We ran DD-r2SCANH on YTaO4 (yttrium orthotantalate) in Cmc2_1, No. 36 and found that its calculated smallest direct gap is 5.996 eV. Experiment gives YTaO4 (C2/c) an optical gap of 5.0 eV (single crystal, absorption edge from Tauc plots of polarized transmittance).
We ran HSE03 on wurtzite HgS in P63mc and found that its calculated smallest direct gap is 0.284 eV. As measured, HgS (P3221) has a band gap of 2.0 eV.
We ran r2SCAN on O11SrTa4 in P6_322, No. 182 (+1% strain applied along the [1-100] axis) and found that its calculated smallest direct gap is 4.133 eV.
We ran HSE06 on O8Pb2Zr3 in C2/m, No. 12 (+1% biaxial strain parallel to (010)) and found that its calculated smallest direct gap is 4.715 eV, its energy relative to the unstrained cell is 0.793 meV/atom and its mean in-plane stress, positive in tension is 1.065 GPa.
We ran GW (G₀W₀@r2SCAN) on Ba3V2O8 (barium orthovanadate) in R-3m, No. 166 and found that its calculated smallest direct gap is 6.462 eV. Experiment gives Ba3V2O8 (R-3m) a band gap of 3.8 eV (powder, diffuse reflectance).
We ran r2SCAN on InTe2 in C2/m, No. 12 (remark: doubtful: it relaxed to a cell whose proportions differ from the given one's by over 8%) and found that its calculated smallest direct gap is 0.021 eV.
When Ga2O5Si in Pnma, No. 62 (at a pressure of 6 GPa) is calculated with HSE06, the calculated smallest direct gap is 5.806 eV.
When Cs2HI in P4/mbm, No. 127 (-0.5% biaxial strain parallel to (001)) is calculated with PBEsol, the calculated smallest direct gap is 2.888 eV.
When BeMg2SSe2 in Imm2, No. 44 is calculated with sX-LDA, the calculated smallest direct gap is 3.267 eV.
We ran LDA on TiCl2 (titanium(II) chloride) in Fmm2, No. 42 and found that its calculated smallest direct gap is 1.070 eV.
When chalcopyrite copper gallium ditelluride (-0.5% strain applied along the [110] axis) is calculated with evGW@r2SCAN, the calculated smallest direct gap is 1.168 eV. Experimentally, unstrained CuGaTe2 (chalcopyrite, I-42d) has a band gap of 1.23 eV.
We ran LDA on 2H-YCuO2 in P63/mmc (+1.2% biaxial strain in the (10-10) plane) and found that its calculated smallest direct gap is 2.579 eV.
When layered perovskite strontium pyroniobate in Cmc2_1, No. 36 (-3% strain along [100], no Poisson relaxation) is calculated with HSE06, the calculated smallest direct gap is 4.611 eV. Experiment gives unstrained Sr2Nb2O7 (layered perovskite, Cmc21) a band gap of 3.9 eV.
We ran GW (G₀W₀@HSE06) on ordered In0.6Al0.4P0.6Sb0.4 in Imm2, No. 44 (-0.5% strain applied along the [100] axis) and found that its calculated smallest direct gap is 1.363 eV.
When ordered Cd0.5Hg0.5S0.25Te0.75 in P3m1, No. 156 ((0001)-plane biaxial strain: +1%, cell clamped out of plane) is calculated with HSE06, the calculated smallest direct gap is 0.254 eV, the energy relative to the unstrained cell is 1.925 meV/atom and the mean in-plane stress, positive in tension is 0.917 GPa.
When ordered Cs0.5Rb0.5Na2As in Pmm2, No. 25 is calculated with HSE06, the calculated smallest direct gap is 0.717 eV.